W4Fe11Al5 (space group I4/m) was studied in r2SCAN meta-GGA, where its cell volume per atom equals 12.7 Å^3/atom.
VReCl6 (space group P-31m) was studied in r²SCAN+U, where its net spin moment equals 0.75 μ_B/atom.
Within r2SCAN meta-GGA, Na2MnZrSe4 (space group I-4) is found to have a cell volume per atom of 30.0 Å^3/atom.
Within r²SCAN+rVV10, CsAgFe2Te4 (space group P2) is found to have a calculated smallest valence-to-conduction band separation at the same k-point of 0.52 eV.
Within r²SCAN+rVV10, HgBO2 (space group Cmce) is found to have a net spin moment of 0.00 μ_B/atom.
EuSiF6 (space group P4_2/mcm) was studied in r2SCAN meta-GGA (remark: the magnetic order is undecided), where its maximum local magnetic moment equals 6.76 μ_B, its spontaneous magnetization equals 0.81 T and its energy of the lowest non-ferromagnetic order relative to the ferromagnetic state equals 0.0 meV per magnetic atom.
PdCl2 (space group P2/m) was studied in HSE06+D3, where its cell volume per atom equals 24.9 Å^3/atom. Measurements on PdCl2 (Pnnm) find a volume of 23.33 Å³/atom (diffraction).
Mn2Ag15O3 (space group P-3m1) was studied in r2SCAN meta-GGA, where its cell volume per atom equals 15.7 Å^3/atom.
Within r²SCAN+rVV10, Ga2AlTe3 (space group C2/m) is found to have a cell volume per atom of 30.9 Å^3/atom.
Within r2SCAN meta-GGA, Lu4O5S (space group P-3m1) is found to have a mass density of 9.66 g/cm^3, a ΔE vs. competing phases of 49 meV/atom and a cohesive energy of 7.06 eV per atom.
Within r2SCAN meta-GGA, Ti3FeB5 (space group Cmcm) is found to have an enthalpy of formation of -0.95 eV per atom.
Within r2SCAN meta-GGA, cubic K2PtBr6 (space group Fm-3m) is found to have a cell volume per atom of 31.1 Å^3/atom. In experiments on it, the volume is 30.80 Å³/atom (diffraction).
YPt2Al (space group P6_3/mmc) was studied in r2SCAN meta-GGA, where its cell volume per atom equals 18.6 Å^3/atom.
Within r²SCAN+rVV10, LiIrS2 (space group P3m1) is found to have a net spin moment of 0.00 μ_B/atom.
Within r2SCAN meta-GGA, Rb2NiAs2 (space group Pnma) is found to have an enthalpy of formation of -0.51 eV per atom.
Within HSE06 hybrid DFT, MgO is found to have a calculated energy band gap of 6.56 eV. Measurements on it find a band gap of 7.77 eV (rocksalt, 300 K).
Within GGA-PBE, LiTiS2 (space group Fd-3m) is found to have a maximum local magnetic moment of 0.17 μ_B, a spontaneous magnetization of 0.04 T, a Fermi-level spin polarization magnitude of 6 % and an energy of the lowest non-ferromagnetic order relative to the ferromagnetic state of 1 meV per magnetic atom.
TiFe2Zn (space group Fm-3m) was studied in r2SCAN meta-GGA, where its mass density equals 6.98 g/cm^3, its ΔE vs. competing phases equals 162 meV/atom, its cohesive energy equals 3.90 eV per atom and its N(EF) equals 0.72 per eV per atom.
Within r2SCAN meta-GGA, BaAu4Al4 (space group I4/m) (no spin) is found to have an enthalpy of formation of -0.48 eV per atom.
Within an optimally tuned hybrid (PBE-based), Mg(CO2)(SO4) (space group Imm2) is found to have a calculated lowest direct band gap minus fundamental band gap from the optimally tuned hybrid of 0.00 eV, a tuned SR EXX fraction of 43.5 % and a spread Ω of the Wannier function used in the optimal tuning of 3.23 Å².
CsKPdPo2 (space group Pmmn) was studied in r2SCAN meta-GGA, where its mass density equals 6.04 g/cm^3, its ΔE vs. competing phases equals 13 meV/atom and its cohesive energy equals 2.79 eV per atom.
Within HSE06 hybrid DFT, Li3Br2Cl (space group P-3m1) is found to have a calculated energy band gap of 6.29 eV.
CuCr3VS6 (space group R3) was studied in r2SCAN meta-GGA, where its mass density equals 4.31 g/cm^3, its ΔE vs. competing phases equals 34 meV/atom and its cohesive energy equals 4.33 eV per atom.
NiMo2O7 (space group R-3) was studied in r²SCAN+U, where its calculated smallest valence-to-conduction band separation at the same k-point equals 3.60 eV.
NaFe2OF5 (space group Imm2) was studied in r²SCAN+U, where its enthalpy of formation equals -2.51 eV per atom.
PuOF (space group P4/nmm) was studied in r2SCAN meta-GGA, where its mass density equals 10.29 g/cm^3 and its cohesive energy equals 6.14 eV per atom. In the lab, PuOF (tetragonal) shows a density of 9.76 g/cm³ (293 K).
Within r²SCAN+rVV10, BiAuTe2 (space group P3m1) is found to have a bulk elastic modulus of 57 GPa.
LaNbC2 (space group P63/mmc) was studied in r2SCAN meta-GGA, where its cell volume per atom equals 15.1 Å^3/atom.
Within r²SCAN+rVV10, KRuO3 (space group R-3) is found to have an enthalpy of formation of -1.43 eV per atom.
Within r2SCAN meta-GGA, MnCo3 (space group Fm-3m) is found to have an enthalpy of formation of -0.10 eV per atom.
B4S6Cl4 (space group P1) was studied in r²SCAN+D4, where its cell volume per atom equals 23.9 Å^3/atom.
K2CoBr4 (space group P21/m) was studied in r2SCAN meta-GGA, where its enthalpy of formation equals -1.44 eV per atom.